First-principles data

trigonal Co$_{7}$MgO$_{8}$ (space group P3m1), +1.5% uniaxial strain along [0001], other dimensions held by PBEsol+U (remark: not the ground state) => net magnetic moment 1.31 μB/atom
monoclinic BiSb$_{3}$Te$_{6}$ (space group Cm), +1% biaxial strain in the (100) plane by PBE+D3(BJ) (remark: doubtful) => density of states within about 0.2 eV of the Fermi level 0.044 states/eV per atom
Sc$_{2}$SeTe$_{2}$, 2D sheet, +3% uniaxial strain in its plane, at right angles to a shortest lattice vector, other dimensions held by GGA-PBEsol => ionization energy 5.42 eV
tetragonal FeLa$_{2}$O$_{6}$Ti (space group P4/mmm) by PET-OMat-S (machine-learned potential) => volume 12.2 Å³/atom
trigonal S$_{2}$Ti (space group P$\bar{3}$m1) by PBE+D3(BJ) => volume 17.9 Å³/atom; vs experiment: volume = 19.14 Å³/atom (diffraction)
rhombohedral AlGa$_{2}$InO$_{6}$ (space group R3), -2.4% biaxial strain in the (0001) plane by GGA-PBEsol => strain normal to the (0001) plane 1.910 %
MgNi3O4 (space group R-3m) by GGA-PBEsol => volume 8.8 Å³/atom
tetragonal Mo$_{3}$W$_{4}$ (space group I4mm) by MACE-MPA-0 (machine-learned potential) => lowest optical phonon at the zone centre (negative if imaginary) 27.33 cm⁻¹